Q: What does GFN1-xTB (tight binding) give for Al2PAs (P3m1) (on the lattice of Ga2PAs) (remark: without LO-TO splitting)?
A: The highest-frequency Γ mode without LO–TO splitting is 379 1/cm.

Q: What does PBEsol give for intermetallic Zn3GaAl (P63mc) (remark: without LO-TO splitting)?
A: The highest-frequency Γ mode without LO–TO splitting is 259 1/cm.

Task: estimate the PBEsol result for MgSnP2O8 (C2/m) (-1.5% biaxial strain in the (100) plane, other dimensions held) (remark: without LO-TO splitting).
Answer: highest-frequency Γ mode without LO–TO splitting 1232 1/cm

Task: estimate the HSE06 result for LaNiAs (lanthanum nickel arsenide) (I41md) (constrained to the LaPtAs lattice) (remark: without LO-TO splitting).
Answer: highest-frequency Γ mode without LO–TO splitting 189 1/cm

Task: estimate the PBEsol result for CuHg2AlS4 (copper mercury aluminum sulfide) (I-42m) (constrained to the CuHg2AlSe4 lattice) (remark: without LO-TO splitting).
Answer: highest-frequency Γ mode without LO–TO splitting 323 1/cm

In the lab, CsCl (Pm-3m) shows a highest zone-centre phonon of 101 cm⁻¹ (film, far-infrared transmission).
Q: What does r2SCAN give for CsCl (P63/mmc) (remark: without LO-TO splitting)?
A: The highest-frequency Γ mode without LO–TO splitting is 139 1/cm.

Task: estimate the PET-MAD-S 1.6 (machine-learned potential) result for intermetallic HfIn2 (P4/mmm) (remark: without LO-TO splitting).
Answer: highest-frequency Γ mode without LO–TO splitting 166 1/cm

Q: What does PBEsol give for intermetallic MnSn (P213) (constrained to the MnGe lattice) (remark: without LO-TO splitting)?
A: The highest-frequency Γ mode without LO–TO splitting is 371 1/cm.

Task: estimate the MACE-MPA-0 (machine-learned potential) result for Li4Se3S (P3m1) (remark: without LO-TO splitting).
Answer: highest-frequency Γ mode without LO–TO splitting 312 1/cm

Q: What does MACE-MPA-0 (machine-learned potential) give for MgAg2SiTe4 (I-42m) ((100)-plane biaxial strain: -1%) (remark: without LO-TO splitting)?
A: The highest-frequency Γ mode without LO–TO splitting is 317 1/cm.

Task: estimate the PET-OMAD-S (machine-learned potential) result for intermetallic Ta3Ir (Pm-3n) (remark: without LO-TO splitting).
Answer: highest-frequency Γ mode without LO–TO splitting 253 1/cm

Task: estimate the r2SCAN result for CrCoGe (P63/mmc) (remark: without LO-TO splitting).
Answer: highest-frequency Γ mode without LO–TO splitting 309 1/cm